Computed values

Calculations on pyrite-type PdS2 (space group Pa-3) with PET-OMat-S (machine-learned potential) yield a cell volume per atom of 18 A^3/atom. As measured, PdS2 (Pbca) has a volume of 18.99 Å³/atom (diffraction). Calculations on ZrTiSi<sub>2</sub> (space group Pmmn, #59) (at 4 GPa) with PBEsol yield a cell volume per atom of 16 A^3/atom.